DFT results

DFT (r2SCAN) run on monoclinic Ag2MgF8 (space group P2_1/c, monoclinic), evaluated at temperature T = 300 K finished: κL along a in a single 100 nm grain = 2.2 W m-1 K-1, grain-interior phonon thermal conductivity parallel to b at 100 nm grain size = 0.97 W m-1 K-1, lattice thermal conductivity κL of an individual 100 nm crystallite along the c axis = 1.8 W m-1 K-1
r2SCAN+U and HSE06 run on orthorhombic SrNiF4 (space group Cmc2_1, orthorhombic) finished: frequency of the strongest IR mode = 252 1/cm, highest infrared intensity among the vibrational modes = 219 km/mol, total integrated IR intensity = 1270 km/mol, frequency of the highest polar LO mode = 535 1/cm
DFT (r2SCAN) run on Sm2(CN2)3 (space group C2/m) (remark: without LO-TO splitting) finished: highest phonon wavenumber at q = 0 (without LO–TO splitting) = 2086 1/cm [expt.: highest zone-centre phonon 2023 cm⁻¹ (infrared)]
DFT (r2SCAN) run on monoclinic Sr2PtSbO6 (space group C2/m, monoclinic), evaluated at temperature T = 300 K finished: phononic part of the thermal conductivity for heat flow along the crystallographic a axis = 4.3 W m-1 K-1, κL along b = 5.3 W m-1 K-1, lattice thermal conductivity along the c axis = 6.6 W m-1 K-1
DFT (r2SCAN) run on monoclinic Zn3Se2S (space group Cc, monoclinic) finished: highest lattice vibrational frequency = 323 1/cm, highest zone-center longitudinal optical phonon frequency = 323 1/cm, arithmetic mean of the phonon frequencies = 173 1/cm, Debye temp. (from avg. phonon frequency) = 333 K, largest phonon DOS gap = 45 1/cm, zero-point energy = 32.3 meV per atom
HSE06 + SOC run on tetragonal SrGa2Te4 (space group I422, tetragonal) finished: intrinsic a-axis conductivity per unit relaxation time (σa/τ) at T = 600 K = 0.0024 ×10¹⁸ per Ω m s, intrinsic a-axis conductivity per unit relaxation time (σa/τ) at T = 900 K = 0.049 ×10¹⁸ per Ω m s, intrinsic σ/τ along c at 600 K = 0.0043 ×10¹⁸ per Ω m s, intrinsic σ/τ along c at 900 K = 0.075 ×10¹⁸ per Ω m s
HSE06 + SOC run on orthorhombic Ba3GeS5 (space group Pnma, orthorhombic), n-type conduction finished: S at carrier concentration 1e+18 cm⁻³ and T = 900 K = -678 μV/K, S at carrier concentration 1e+19 cm⁻³ and T = 900 K = -480 μV/K, S at carrier concentration 1e+20 cm⁻³ and T = 900 K = -283 μV/K, S at carrier concentration 1e+21 cm⁻³ and T = 900 K = -101 μV/K
r2SCAN+U run on Ba3MnTa2O9 (space group P-3m1), at 300 K finished: frequency below which phonons contribute 50% of κL = 70 1/cm, frequency below which phonons contribute 90% of κL = 306 1/cm
DFT (r2SCAN) run on monoclinic AgPO3 (silver metaphosphate) (space group P2_1/c, monoclinic) finished: ε_inf = 3.12, ionic permittivity = 6.05, index of refraction = 1.77, Δn = 0.052, reflectance in the transparent region below the gap = 0.077, clamped-ion polarisability = 6.54 Å³ per formula unit
r2SCAN+rVV10 run on monoclinic C3H3KO3 (potassium pyruvate) (space group P2_1/c, monoclinic) (remark: without LO-TO splitting) finished: highest phonon wavenumber at q = 0 (without LO–TO splitting) = 3134 1/cm
r2SCAN + SOC run on tetragonal La2H5 (space group I4_1/amd, tetragonal) (remark: The undoped crystal's own electrons and holes change the coefficient by 10 μV/K or more up to 10²¹ per cm³ at 300 K, up to 10²¹ at 600 K and up to 10²¹ at 900 K, and the second set's often at heavier doping and lower temperature too. Those values, of which some even have their sign reversed, hang on the overlap, and on giving electrons and holes the same relaxation time. r2SCAN can close a real gap. HSE06 gives these bands no gap) finished: Sa (undoped, 300 K) = -6 μV/K, Sa (undoped, 600 K) = -12 μV/K, Sa (undoped, 900 K) = -14 μV/K, intrinsic c-axis thermopower at 300 K = -6 μV/K, intrinsic c-axis thermopower at 600 K = -12 μV/K, intrinsic c-axis thermopower at 900 K = -16 μV/K
r2SCAN+rVV10 and r2SCAN run on orthorhombic Sr4SbNTe (space group Cmcm, orthorhombic) finished: average LO phonon energy = 28 meV
r2SCAN + SOC run on Zn2Ge2As3P (space group C2) (remark: The undoped crystal's own electrons and holes change the coefficient by 10 μV/K or more up to 10¹⁸ per cm³ at 900 K, and the second set's often at heavier doping and lower temperature too. Those values hang on the gap, and on giving electrons and holes the same relaxation time. r2SCAN usually makes a gap too narrow. HSE06 gives these bands a gap of 1.30 eV) finished: intrinsic Seebeck coefficient at 600 K with DOS scattering = -677 μV/K, intrinsic Seebeck coefficient at 900 K with DOS scattering = -427 μV/K
DFT (r2SCAN) run on MgMnMo2N4 (space group P2/c) (remark: without LO-TO splitting) finished: highest phonon wavenumber at q = 0 (without LO–TO splitting) = 759 1/cm
DFT (r2SCAN) run on orthorhombic BaMg2O3 (space group Immm, orthorhombic), evaluated at temperature T = 300 K finished: κ_lat = 9.6 W m-1 K-1, isotopically pure κph = 9.8 W m-1 K-1, phonon thermal conductivity for a grain size of 100 nm = 6.6 W m-1 K-1, lattice thermal diffusivity = 3.8 mm²/s, volumetric heat capacity at constant volume = 2.51 MJ/(m³ K), heat-capacity-weighted anharmonic phonon linewidth as a percentage of frequency = 1.8
r2SCAN+U run on cubic Rb2CaMnF6 (space group Fm-3m, cubic) finished: highest lattice vibrational frequency = 499 1/cm, arithmetic mean of the phonon frequencies = 194 1/cm, Debye temp. (from avg. phonon frequency) = 373 K, largest phonon DOS gap = 19 1/cm, zero-point energy = 36.1 meV per atom, specific heat cv at 298 K = 0.597 J g⁻¹ K⁻¹